{"compound": "tetragonal Ca4Sr4SiGe3", "space_group": "I4mm", "method": "LDA", "calculated band gap [eV]": 0.28}
{"compound": "monoclinic AlGaMgO4", "space_group": "C2/m", "system": "neutral gallium vacancy (V_Ga), 42-atom cell", "method": "r2SCAN", "net spin moment of the cell [μB]": 3, "largest spin moment on one atom [μB]": 0.637}
{"compound": "VMoN", "space_group": "P4/nmm", "system": "(100) surface, 7.2 Å film", "method": "vdW-DF2", "net magnetic moment [μB per atom]": 0.10}
{"compound": "tetragonal CrBaO4", "space_group": "I4_1/amd", "system": "(100) face, 7.8 Å film", "method": "PBEsol", "electron affinity [eV]": 4.24}
{"compound": "tetragonal Co5V4Sb5", "space_group": "I-4", "system": "neutral antisite antimony on the vanadium sublattice (Sb_V), 28-atom cell", "method": "r2SCAN", "calculated widest gap near the Fermi level [eV]": 0.728, "calculated gap between filled and empty levels [eV]": 0.728}
{"compound": "Cs4CrS4", "space_group": "I-42m", "method": "PBEsol", "volume [Å³ per atom]": 35.3}
{"compound": "orthorhombic Sr2GeN2", "space_group": "Cmce", "system": "(110) face, 9.7 Å film", "method": "r2SCAN", "surface energy [J/m²]": 0.83}
{"compound": "tetragonal CuNi3La2As4", "space_group": "P-4m2", "method": "optB88-vdW", "density of states within about 0.4 eV of the Fermi level [states/eV per atom]": 0.377}
{"compound": "trigonal NbBaP2O8", "space_group": "P-3m1", "method": "PBEsol", "density of states within about 0.4 eV of the Fermi level [states/eV per atom]": 0.364, "shear modulus (Hill average) [GPa]": 40.38, "Young's modulus (Hill average) [GPa]": 102.1, "elastic constant C11 [GPa]": 164.0, "elastic constant C12 [GPa]": 70.88, "elastic constant C13 [GPa]": 39.77}
{"compound": "PtNiCu2", "space_group": "I4/mmm", "system": "Co substituting for Ni, 1 in 8", "method": "r2SCAN", "remark": "doubtful", "spin polarisation near the Fermi level [%]": -33.44, "net spin moment of the cell [μB]": 5.656}
{"compound": "trigonal Cd3Mg3STe5", "space_group": "P3m1", "system": "neutral cadmium vacancy (V_Cd) (next to 3 S and 1 Te), 48-atom cell", "method": "r2SCAN", "remark": "doubtful: the moment doesn't fit the electron count, so bands are partly filled on this k-mesh", "net spin moment of the cell [μB]": 1.556, "largest spin moment on one atom [μB]": 0.430}
{"compound": "CoSn2", "space_group": "I4/mcm", "method": "r2SCAN", "lattice constant a [Å]": 6.311, "lattice constant c [Å]": 5.427, "measured": "a = 6.365, c = 5.457 Å (diffraction)"}
{"compound": "YSc4InN6", "space_group": "P3m1", "system": "neutral N vacancy (site 6 of 6), 36-atom cell, from the pure elements", "method": "HSE06", "remark": "doubtful: it includes the strain energy of another functional's geometry", "formation energy [eV]": 2.30}
{"compound": "chalcopyrite SnZnN2", "space_group": "I-42d", "system": "arsenic-for-nitrogen substitution (As_N), 1 in 16", "method": "PBEsol", "substitution energy [eV]": 1.48}
{"compound": "TaFeGe", "space_group": "P-62m", "system": "Al substituting for Ge (next to 6 Fe and 3 Ta), 16.7% Al", "method": "HSEsol", "remark": "doubtful: the cells may be in different spin or electronic states, so their differences needn't come from the stated change", "density of states within about 0.4 eV of the Fermi level [states/eV per atom]": 0.473, "net spin moment of the cell [μB]": 15.62}
{"compound": "InTeS", "space_group": "Cmcm", "system": "(100) surface, 7.8 Å film", "method": "r2SCAN", "remark": "doubtful: it includes the strain energy of another functional's geometry", "surface energy [J/m²]": 0.60}